Simulation summary

At the DFT (PBEsol) level, PdSi (Pnma) (isostructural with MnP, with b the shortest axis and c the longest) shows an a of 5.557 Å, a b-axis lattice constant of 3.442 Å and a unit cell dimension c of 6.084 Å. Experiment gives it a = 5.599, b = 3.381, c = 6.133 Å (diffraction, on the paper's own axes).
According to HISS, a substitutional germanium impurity at the lanthanum site (Ge$_{\mathrm{La}}$) in hexagonal La$_{2}$O$_{3}$ (P-3m1) (M$_{tot}$ = 0 μ_B at q = +1, M$_{tot}$ = 1 μ_B at q = 0) (remark: one charge is never the lowest (negative U); such values missed their lab check) has a vertical photoionization energy for electron emission from charge state 0 of 3.32 eV.
According to DFT (r2SCAN), a pair made of a substitutional oxygen impurity at the nitrogen site and a substitutional oxygen impurity at the nitrogen site (O$_{\mathrm{N}}$–O$_{\mathrm{N}}$) in h-BN (P6$_{3}$/mmc) (at the measured lattice, charge -1, C1 symmetry, atom: the defect's O with the shorter distance to its nearest B, with 2 B as neighbours) has a maximum eigenvalue of the atom's 3×3 on-site Hessian block (all other atoms frozen) of 54.1 eV/Å², an on-site force constant along the intermediate principal axis (all other atoms fixed) of 27.8 eV/Å² and an on-site force constant along the softest direction (all other atoms fixed) of 6.11 eV/Å².
At the r2SCAN ΔSCF on r2SCAN+rVV10 geometries level, a Ti atom (in C9H21O3Ti; bonded to 3 O, and to 3 O of the surface) of the adsorbed product of the step O-H* + Ti(OiPr)4 → O-Ti(OiPr)3* + iPrOH on hydroxylated monoclinic ZrO$_{2}$ (001) facet with 7.5 μ-OH groups per nm² (coverage = 0.93/nm2) (remark: not checked against measurements; the product may have lower forms; less sure for a transition metal in a compound) shows a core-level Ti 2p3/2 binding-energy shift (relative to Ti bonded to 4 O in gaseous Ti(OiPr)4) of 0.20 eV, an initial-state part of the Ti 2p3/2 shift (relative to Ti bonded to 4 O in gaseous Ti(OiPr)4) of 1.43 eV and a final-state (screening) part of the Ti 2p3/2 shift (relative to Ti bonded to 4 O in gaseous Ti(OiPr)4) of -1.23 eV.
According to DFT (r2SCAN), an O atom (bonded to 2 In and 1 Zn; to 2 In, 1 Ga and 1 Zn without the defect; 2.61 Å from the defect) at an O vacancy with one H 3.4 Å away (charge -1; as H on metal; the missing O was bonded to 2 In, 1 Ga and 1 Zn; the metals nearest to the vacant site are In at 1.5 Å, In at 1.8 Å, In at 2.6 Å, In at 2.8 Å and Ga at 3.4 Å) in a-InGaZnO (In:Ga:Zn = 2:3:1) (remark: such values missed their lab check; a learned potential made the glass; metals trap two of the electrons, and in HSE06 such forms are almost never as stable as charge +1) has a ¹⁷O quadrupole coupling constant (C_Q) of 4.57 MHz and a η$_{Q}$ of 0.19.
At the r2SCAN+rVV10 level, layered hexagonal (held flat) GaN with Zn on 37.5% of the cation sites and W on 12.5% of the cation sites (stress-free, one quasi-random Ga24Zn18W6N48 cell) (remark: an electronic state is unsure) shows a mean Ga charge state from Bader partitioning, positive for electron loss of 1.68 e, a mean Zn charge state from Bader partitioning, positive for electron loss of 1.13 e, a mean W charge state from Bader partitioning, positive for electron loss of 2.50 e and a mean N charge state from Bader partitioning, positive for electron loss of -1.58 e.
At the harmonic transition-state theory on RPBE//rev-vdW-DF2 level, the surface reaction CH$_{3}$CC* → CH$_{2}$CC* + H* over η2-CuAl(001) (Al/Cu termination, b < c < a setting) shows a base-10 logarithm of the forward reaction rate constant in s⁻¹ at 200 °C of -6.0, a base-10 logarithm of the forward reaction rate constant in s⁻¹ at 300 °C of -3.0, a base-10 logarithm of the forward reaction rate constant in s⁻¹ at 400 °C of -0.9 and a 300 °C reverse rate constant per site at unit coverages, log10(k/s⁻¹) of 1.2.
According to r2SCAN+rVV10//rev-vdW-DF2, the reaction H2* → 2 H* on Ir(211) precovered with 9.1 H per nm² (1.09 nm² cell) (remark: not checked against measurements) has an energy change of the surface reaction, each species adsorbed on its own of -1.10 eV.
At the rev-vdW-DF2 level, the band of the antisymmetric Si-N stretch of N bonded to Hf and two Si (one mode per cell) at the reacting site after the step N-H* + HfI4 → N-HfI3* + HI on NH$_{2}$/NH-terminated β-Si$_{3}$N$_{4}$(0001) (6.0 NH$_{2}$ nm⁻², 6.0 NH nm⁻²) (1.5 nm² supercell) (remark: the product may have lower forms) shows an average bond length for the stretching mode of 1.715 Å.
According to r2SCAN+rVV10, a bilayer of GaSe-type GaInS2 (S-Ga-In-S from the bottom) on SnSe2 in AbC BaaB stacking (stacking order: bottom → top, anions: uppercase, in-plane lattices: strained to match) (remark: not checked against measurements) has a VBM with respect to the top-side vacuum level (at 0.24 of the way from Γ to M) of -6.553 eV, a fraction of the VBM state localized on layer 1 from the bottom of 100 %, a fraction of the VBM state localized on layer 2 from the bottom of 0.00 %, a M-point conduction-band minimum (CBM) measured from the upper-surface vacuum level of -5.544 eV, a share of the CBM partial charge density in layer 1 from the bottom of 99 % and a share of the CBM partial charge density in layer 2 from the bottom of 1 %.
According to DFT (r2SCAN), a Zn atom (bonded to 5 O; 3.41 Å from the defect) at an O vacancy with one H 3.9 Å away (charge -1; as H on metal; the missing O was bonded to 1 In and 3 Zn; the metals nearest to the vacant site are Zn at 1.5 Å, Zn at 1.7 Å, Zn at 1.8 Å, Zn at 2.6 Å and Zn at 2.9 Å) in amorphous In-Zn-O with In:Zn = 1:3 (remark: such values missed their lab check; a learned potential made the glass; metals trap two of the electrons, and in HSE06 such forms are almost never as stable as charge +1) has a ⁶⁷Zn quadrupole coupling C_Q (eQV_zz/h) of 9.9 MHz and a η$_{Q}$ of 0.74.
At the rev-vdW-DF2 level, H2 adsorbed on Al-terminated Al3Ta(110) precovered with 3.6 N(CH3)2 per nm² (1.4 nm² cell) shows an intra-adsorbate H–H bond length of 0.75 Å.